Calculated properties

Crystal & Symmetry & Case & Method & Result & measured \\
\hline
KScN$_{2}$I$_{2}$ & P4/mbm, #127 & - & PET-OMat-S (machine-learned potential) & Hill-averaged shear modulus G$_{H}$ 10.07 GPa; VRH Young's modulus 26.72 GPa & - \\
Na$_{3}$VO$_{4}$ & I-42m, #121 & - & r2SCAN & volume 15 Å^3/atom & - \\
t-ZrO$_{2}$ & - & (001) biaxial strain, ε = -2.4% & GW (G0W0@PBE) & computed energy gap 5.7 eV & unstrained ZrO2 (tetragonal, P42/nmc): band gap 5.8 eV \\
YGaAl4N6 & Cm & +4.5% biaxial strain in the (100) plane, other dimensions held & PBE & electron effective mass m* 0.23 mₑ & - \\
MgFe$_{2}$O$_{4}$ & I4$_{1}$/amd, #141 & - & PBEsol & largest on-site spin moment 3.665 μ_B & MgFe2O4 (spinel, Fd-3m): ordered moment 3.89 μB (for Fe, Fe3+ on tetrahedral A site, 14 mol% Mg on A sites, neutron diffraction) \\
FeB-type HfSi & Pnma, #62 & (100) biaxial strain, ε = -1.2% & PBEsol & cell parameter a 6.912 Å; lattice parameter b 3.721 Å; cell parameter along the c axis 5.148 Å; crystal density 10.37 g/cm3; ⟨d$_{NN}$⟩ 2.548 Å; minimum first-shell coordination distance d$_{min}$ of Si 2.433 Å & HfSi (Pnma): a = 6.889, b = 3.772, c = 5.223 Å (diffraction, on the paper's own axes); unstrained HfSi (FeB type, Pnma): density 10.27 g/cm³ \\
ZrTiSi$_{4}$ & C2/m, #12 & (010) biaxial strain, ε = +1% & r2SCAN & density of states within about 0.4 eV of the Fermi energy 0.279 states/eV per atom; energy difference ΔE with respect to the unstrained lattice 2.274 meV per atom; direction-averaged in-plane stress σ$_{ip}$ (positive for tension) 2.468 GPa & - \\
Pd$_{3}$NiSi$_{8}$ & Pmmm, #47 & - & PBE & crystal density 5.329 g/cm3; ⟨d$_{NN}$⟩ 2.431 Å; cell parameter a 3.973 Å; lattice parameter b 5.869 Å; cell parameter along the c axis 8.055 Å; mean bond length between the Pd site and its 8 nearest neighbours 2.516 Å & - \\
Nb2CrSe4 & C2/m & +1% uniaxial strain along [100] & SevenNet-0 (machine-learned potential) & energy difference ΔE with respect to the unstrained lattice 0.445 meV per atom; tension-positive uniaxial stress 0.782 GPa & - \\
Ta3N5 & Cmcm & -3% biaxial strain in the (001) plane, other dimensions held & PBEsol & ⟨d$_{NN}$⟩ 1.951 Å; minimum first-shell coordination distance d$_{min}$ of N 1.913 Å; longest N–neighbour distance in the first coordination sphere 2.196 Å & - \\
PtPb$_{2}$ & P31m, #157 & - & PBE+D3(BJ) & density of states within about 0.4 eV of the Fermi energy 0.521 states/eV per atom & - \\
PtCoSi$_{2}$ & Pmc2$_{1}$, #26 & - & PBEsol & volume 13 Å^3/atom & - \\
NbAs & I4$_{1}$md, #109 & - & AM05 & volume 17 Å^3/atom & volume 17.39 Å³/atom (diffraction) \\
Mg$_{4}$CdSnO$_{6}$ & P-3m1, #164 & - & PET-OMat-S (machine-learned potential) & Hill-averaged shear modulus G$_{H}$ 63.97 GPa; VRH Young's modulus 164.9 GPa; elastic stiffness coefficient c$_{11}$ 224.6 GPa; elastic stiffness coefficient c$_{12}$ 72.26 GPa; elastic stiffness coefficient c$_{13}$ 75.68 GPa; elastic stiffness coefficient c$_{33}$ 279.5 GPa & - \\
TiVO$_{4}$ & Cmmm, #65 & (010) biaxial strain, ε = -0.5% & PBEsol & volume 10 Å^3/atom & - \\
Ca2HfO6Ru & P4/mmm, #123 & - & SevenNet-0 (machine-learned potential) & volume 13 Å^3/atom & - \\
Pb2HfTiO6 & Amm2 & - & r2SCAN & volume 13 Å^3/atom & - \\
HfSnC$_{2}$O$_{8}$ & I-4m2, #119 & P = 1.5 GPa & PBE0@PBE & computed energy gap 6.0 eV & - \\
GeSiS$_{4}$ & I-4, #82 & +1.5% uniaxial strain parallel to [001] & PBE+D3 & computed direct band gap 2.455 eV & - \\
Sc$_{2}$Ge$_{2}$Te$_{5}$ & P-3m1, #164 & (0001) biaxial strain, ε = -1.2% & LDA & volume 27 Å^3/atom & - \\
ZnHgSeTe & R3m, #160 & - & PBEsol & softest optical mode frequency at q = 0 (negative if unstable) 25.72 cm-1 & - \\
4H-PbI$_{2}$ & - & - & LDA & softest optical mode frequency at q = 0 (negative if unstable) 16.55 cm-1 & - \\
Th$_{2}$Sn & I4/mcm, #140 & using the Th$_{2}$Ge cell parameters & r2SCAN & ⟨d$_{NN}$⟩ 3.147 Å; mean bond length between the Sn site and its 10 nearest neighbours 3.168 Å & - \\
Hf$_{2}$Mo$_{2}$C$_{3}$N & R3m, #160 & - & LDA & volume 11 Å^3/atom & - \\
Se2MoO9 & Cmmm & - & PET-OMAD-S (machine-learned potential) & B$_{0}$ 140 GPa & - \\
Rb$_{2}$FBr & P4/mbm, #127 & uniaxial ε_[100] = +1%, ε$_{⊥}$ = 0 & PBE & computed energy gap 3.5 eV & - \\
PtZrTiS$_{6}$ & - & atomically thin sheet, biaxial strain ε$_{∥}$ = +0.75% & HSE06 & computed energy gap 1.8 eV & - \\
CaCdCl$_{4}$ & - & atomically thin sheet & r2SCAN & ionization energy 8.4 eV & - \\
TaNb3P4 & C2/m & - & PBE & volume 16 Å^3/atom & - \\
AgCrF$_{3}$ & I4/mcm, #140 & nonmagnetic calculation & LDA & density of states within about 0.2 eV of the Fermi energy 1.360 states/eV per atom; energy difference ΔE relative to the ferromagnetically initialised solution 1748 meV per Cr atom & - \\
CdZnS$_{2}$ & P-4m2, #115 & - & PBE & cell parameter a 3.999 Å; cell parameter along the c axis 5.746 Å; crystal density 4.370 g/cm3; ⟨d$_{NN}$⟩ 2.422 Å; minimum first-shell coordination distance d$_{min}$ of Cd 2.551 Å; longest Cd–neighbour distance in the first coordination sphere 2.551 Å & - \\
CdSnO$_{2}$ & P4mm, #99 & - & PBE+D3(BJ) & volume 17 Å^3/atom & - \\